DFT results

We ran LDA on Hg2STe (space group R3m) and found that its volume per atom is 29.2 A^3/atom.
In experiments on unstrained KMnF3 (Pm-3m), the volume is 14.66 Å³/atom (190 K, diffraction). We ran PET-OMat-S (machine-learned potential) on cubic perovskite KMnF3 (space group Pm-3m) (+2% biaxial strain in the (001) plane) and found that its volume per atom is 15.9 A^3/atom.
When Na3ScAs2 (space group Cmmm) (at 4 GPa) is calculated with PBEsol, the volume per atom is 25.9 A^3/atom.
We ran PBEsol on Fe4CoNi3 (space group I4/mmm) (-1.5% uniaxial strain along [001]) and found that its volume per atom is 10.7 A^3/atom.
We ran rev-vdW-DF2 on TiMoTe4 (space group P-6m2) (+1% uniaxial strain along [1-100]) and found that its volume per atom is 26.2 A^3/atom.
When RuAg (space group P-6m2) is calculated with RPBE, the volume per atom is 16.4 A^3/atom.
When Y2AlP3 (space group P-6m2) is calculated with PBEsol, the volume per atom is 20.4 A^3/atom.
We ran GFN1-xTB (tight binding) on NbW3S8 (space group Pmm2) (-0.5% biaxial strain in the (010) plane) and found that its volume per atom is 16.8 A^3/atom.
We ran PBEsol on YAlPAs (space group Pmm2) and found that its volume per atom is 26.3 A^3/atom.
When GeTiO4 (space group P63) is calculated with PBEsol, the volume per atom is 21.4 A^3/atom.
We ran r2SCAN on Na3LiNb4O12 (space group C2) (+0.75% biaxial strain in the (001) plane) and found that its volume per atom is 13.7 A^3/atom.
When Bi2FeAlO6 (space group C2/m) is calculated with MACE-MPA-0 (machine-learned potential), the volume per atom is 12.1 A^3/atom.
We ran PBEsol on Zr3CN (space group R3c) (+2% biaxial strain in the (0001) plane) and found that its volume per atom is 15.0 A^3/atom.
When Sn3Si2C (space group I-4m2) is calculated with SevenNet-l3i5 (machine-learned potential), the volume per atom is 23.4 A^3/atom.
Measurements on ZrAl3 (I4/mmm) find a volume of 17.28 Å³/atom (diffraction). We ran MACE-MPA-0 (machine-learned potential) on tetragonal ZrAl3 and found that its volume per atom is 17.2 A^3/atom.
We ran rSCAN on MgS2 (space group P63/mmc) and found that its volume per atom is 20.3 A^3/atom.
Experimentally, unstrained SiO2 (C2221) has a volume of 15.08 Å³/atom (diffraction). When orthorhombic tridymite (SiO2) (space group C2221) (+1% biaxial strain in the (001) plane) is calculated with PBE, the volume per atom is 16.0 A^3/atom.
When Ag7CuNi4Sn4 (space group Pm) (+2% biaxial strain in the (010) plane) is calculated with PBE, the volume per atom is 17.2 A^3/atom.
When B2AsSb (space group R3m) (+1% uniaxial strain along [0001]) is calculated with MACE-MPA-0+D3(BJ) (machine-learned potential), the volume per atom is 15.9 A^3/atom.
In the lab, Tl2PdCl4 (P4/mmm) shows a volume of 31.39 Å³/atom (diffraction). When Tl2PdCl4 (space group P4/mmm) is calculated with MACE-MPA-0 (machine-learned potential), the volume per atom is 33.6 A^3/atom.
We ran PBE+U on CuFe2Sb2O8 (space group P-1) and found that its volume per atom is 13.1 A^3/atom.
We ran PBE on BaNi2As2 (space group C2/m) (+2% biaxial strain in the (001) plane) and found that its volume per atom is 21.0 A^3/atom.
When MgZn3O4 (space group Pm) is calculated with PBE, the volume per atom is 12.3 A^3/atom.
We ran r2SCAN on HfTaSi2 (space group R-3m) and found that its volume per atom is 17.9 A^3/atom.
When TlSbO2 (space group P4mm) (-1.5% biaxial strain in the (001) plane) is calculated with PBE+D3(BJ), the volume per atom is 18.4 A^3/atom.
We ran PBEsol on Cs2Ba2Cl5Br (space group Cmmm) and found that its volume per atom is 42.9 A^3/atom.
When AuCl (space group P42/ncm) is calculated with r²SCAN+D3(BJ), the volume per atom is 24.4 A^3/atom.
When IrPtNi2Si4 (space group Pm) (-1% biaxial strain in the (100) plane) is calculated with MACE-MPA-0 (machine-learned potential), the volume per atom is 13.5 A^3/atom.
We ran EAM (force field) on Fe2Co3Pt3 (space group P4mm) and found that its volume per atom is 12.4 A^3/atom.
When Heusler TiRu2Al (space group Fm-3m) is calculated with PBEsol, the volume per atom is 13.7 A^3/atom.
We ran MACE-MPA-0 (machine-learned potential) on MgTiSc2 (space group Pmm2) (at 8 GPa) and found that its volume per atom is 19.5 A^3/atom.
We ran PBE on Nb3NiZn (space group I4mm) (-0.8% uniaxial strain along [100]) and found that its volume per atom is 15.9 A^3/atom.